{"formula": "Co2Ca2SiN", "sg": "Immm", "xc": "MACE-MPA-0 (machine-learned potential)", "bulk elastic modulus [GPa]": 74}
{"formula": "aluminum", "experimental value": "bulk modulus = 75 GPa (pure, soft)", "xc": "WC", "bulk elastic modulus [GPa]": 80}
{"formula": "wurtzite zinc sulfide", "experimental value": "bulk modulus = 76 GPa (single crystal)", "xc": "Stillinger-Weber (force field)", "bulk elastic modulus [GPa]": 80}
{"formula": "Ga3AuSc3Ge2", "sg": "P-62m", "case": "in the unit cell of Sc3NiGa3Ge2", "xc": "DFT-r2SCAN", "bulk elastic modulus [GPa]": 128}